Computed values

| compound | symmetry | system | theory | remark | result | experiment |
|---|---|---|---|---|---|---|
| TiSi3O8 | Immm | - | HSE06 | - | calculated band gap 3.61 eV | - |
| Mg3Zn5O8 | R3m | Ca-for-Mg substitution (Ca_{Mg}) (site 3 of 3), 1 of 9 replaced | PET-OMat-S+D3(BJ) (machine-learned potential) | - | substitution energy -0.01 eV | - |
| GeBi4STe6 | P-3m1 | - | rVV10 | - | calculated widest gap near the Fermi level 0.352 eV; calculated gap between filled and empty levels 0.352 eV | - |
| Ti2Pd2In | P4/mbm | (100) surface, 3.7 Å film | r²SCAN+SOC | - | work function 3.95 eV | - |
| TaVO5 | P-1 | - | r²SCAN | - | volume 11.1 Å³ per atom | TaVO5 (Pnma): volume = 16.19 Å³/atom (diffraction) |
| Sn4Cd3HgS8 | P-3m1 | - | PBEsol | doubtful: the cell and its end members may not have kept one structure | energy of mixing from SnHgS2 and SnCdS2 in the P-3m1 structure 185.7 meV/atom | - |
| NbCrS5 | P21/m | 2D sheet, thickness of 2 layers | r²SCAN+rVV10 | - | mean distance to the nearest neighbour 2.292 Å; height between the outermost atoms 15.12 Å; mean spacing of the layers 7.843 Å | - |
| InGa3PAs3 | Pmm2 | neutral As-on-In antisite defect (As_{In}), relative to the pure elements, supercell of 32 atoms | r²SCAN | - | formation energy 2.24 eV | - |
| Mg2RhGa | P63/mmc | neutral Ga-on-Rh antisite, 32-atom cell | PBEsol | - | density of states within about 0.4 eV of the Fermi level 0.427 states/eV per atom | - |
| Mg2Cd2PdPtCu6 | R3m | - | PBEsol | - | formation energy -0.23 eV per atom | - |
| Ti4N | Cmmm | - | LDA (VWN) | - | density of states within about 0.4 eV of the Fermi level 0.956 states/eV per atom | - |
| CdSnCl6 (10-10) | R-3 | 9.0 Å slab | r²SCAN | - | surface energy 0.19 J/m² | - |
| AgCu2Al | P4mm | - | r²SCAN | - | lattice constant a 3.019 Å; lattice constant c 5.993 Å; density 7.965 g/cm³; mean distance to the nearest neighbour 2.550 Å; shortest distance between two atoms 2.488 Å | - |
| ZrTi4Co (110) | P4/mmm | 8.3 Å slab | EAM (force field) | - | surface energy 1.50 J/m² | - |
| Ag3SeF2 | Immm | neutral He interstitial (He_{i}), supercell of 30 atoms | SOGGA11 | - | density of states within about 0.4 eV of the Fermi level 0.234 states/eV per atom | - |
| PdNiF6 (11-20) | R-3 | 9.8 Å slab | HISS | - | calculated band gap 3.87 eV | - |